First-principles data

| Formula | Symmetry | System | Functional | Remark | Result | observed |
|---|---|---|---|---|---|---|
| TaWCN | Cm | - | GGA-PBEsol | - | volume per atom 11 Å^3/atom | - |
| SnS2 | Fm-3m | - | GGA-PBE | - | mean density of states in a window of roughly ±0.2 eV centred on EF 0.932 states/eV per atom | - |
| Cu2InGaO4 | P-3m1 | - | GGA-PBE | without LO-TO splitting | ω_max(Γ) 692 cm^-1 | - |
| Sr2HfZrO6 | P4/mmm | - | GGA-PBEsol | - | formation energy -3.4 eV/atom | - |
| schreibersite (Fe3P) | - | - | r²SCAN | - | mean density of states in a window of roughly ±0.4 eV centred on EF 0.637 states/eV per atom; spin polarisation near the Fermi level -52.87 %; largest atomic spin magnetic moment 2.747 μB | ordered moment 1.84 μB (Fe3P type, for Fe, Fe(II) site, neutron diffraction) |
| KGaHg2 | F-43m | - | PET-MAD-S 1.6 (machine-learned potential) | - | volume per atom 26 Å^3/atom | - |
| ordered W0.5Mo0.5 | Cmme | +2% biaxial (010) strain at constant perpendicular cell length | WC | - | mean density of states in a window of roughly ±0.2 eV centred on EF 0.577 states/eV per atom; average band velocity magnitude at EF 6.936 10⁵ m/s | - |
| AgCdVO4 | Pnma | -3.6% axial strain along [001] at fixed cross-section | GGA-PBE | - | average nearest-neighbour interatomic distance 1.885 Å; shortest center-to-vertex distance in the O coordination polyhedron 1.704 Å; longest O bond length in the first coordination shell 1.782 Å | - |
| Ge3TiO8 | P2/m | lattice parameters set to Ge3HfO8 values | r²SCAN | - | calculated direct gap Eg,dir 1.598 eV | - |
| Cd2TiSnO6 | R3 | ε_biax = -0.8% in the (0001) plane | PET-MAD-S 1.6 (machine-learned potential) | - | E_strain 1.707 meV atom⁻¹; average of the two in-plane principal stresses (tension taken as positive) -2.718 GPa | - |
| MgZn5O6 | R3 | ε_biax = +2% in the (0001) plane | MACE-MPA-0 (machine-learned potential) | - | volume per atom 13 Å^3/atom | - |
| TlGaBi2 | P4/mmm | ε_biax = +2% in the (001) plane | PET-OMAD-S (machine-learned potential) | - | volume per atom 28 Å^3/atom | - |
| Cs6OCl4 | R-3c | uniaxially strained by -1% along [0001] | r²SCAN | - | volume per atom 39 Å^3/atom | unstrained Cs6OCl4 (R-3c): volume 38.18 Å³/atom (diffraction) |
| InGaAl3Sb5 | Imm2 | - | PET-MAD-S 1.6 (machine-learned potential) | without LO-TO splitting | ω_max(Γ) 327 cm^-1 | - |
| Cs2AgGaCl6 | P-3m1 | uniaxially strained by +2.4% along [0001] | SevenNet-l3i5+D3(BJ) (machine-learned potential) | - | lowest optical phonon frequency at Γ (imaginary shown as negative) 24.33 cm^-1 | - |
| Ni | - | - | r²SCAN | - | net magnetic moment μ 0.7 μB per atom | saturation moment per atom 0.616 μB (fcc, ground state, T = 0) |